DFT results

Crystal; Symmetry; System; Theory; Atomic volume [Å³ per atom]; experimental value
2H-AuAlO2; -; -; DFT-PBEsol; 11.1; -
GaAlP2; P3m1; +2.4% biaxial strain in the (11-20) plane; DFT-PBE; 21.6; -
KF; Fm-3m; -; PET-OMat-S (machine-learned potential); 19.9; volume = 19.11 Å³/atom (diffraction)
Ti3Al5; Pmmm; -2% uniaxial strain along [100]; EAM (force field); 16.6; -